SnNOF5 in Cc / DFT-HSE06 / theoretical band gap 5.1 eV
ZnB2O4 in I-4 / DFT-r2SCAN / theoretical band gap 5.6 eV
Y5IrPt2As2 (yttrium iridium platinum arsenide) in Cmcm, spin-unpolarized / r2SCAN+rVV10 / theoretical band gap 0.0 eV
TlNO2 in Amm2 / DFT-HSE06 / theoretical band gap 2.2 eV
MgAl2Te4 in R-3m / r2SCAN+rVV10 / theoretical band gap 1.2 eV
MgInAlO4 (magnesium indium aluminum oxide) in Imma / r2SCAN+rVV10 / theoretical band gap 2.9 eV
rhombohedral LaWN3 / DFT-r2SCAN / theoretical band gap 1.5 eV [observed: band gap = 1.2 eV (powder)]
double perovskite Cs2NaYCl6 / DFT-HSE06 / theoretical band gap 6.5 eV
CdThTeO6 in P312 / DFT-HSE06 / theoretical band gap 4.5 eV
lautite (CuAsS) in Pnma / r2SCAN+rVV10 / theoretical band gap 0.0 eV
HfNF in P21/c / DFT-PBEsol / theoretical band gap 2.4 eV
Cs3BiTe4 (cesium bismuth telluride) in P1 / DFT-HSE06 / theoretical band gap 1.6 eV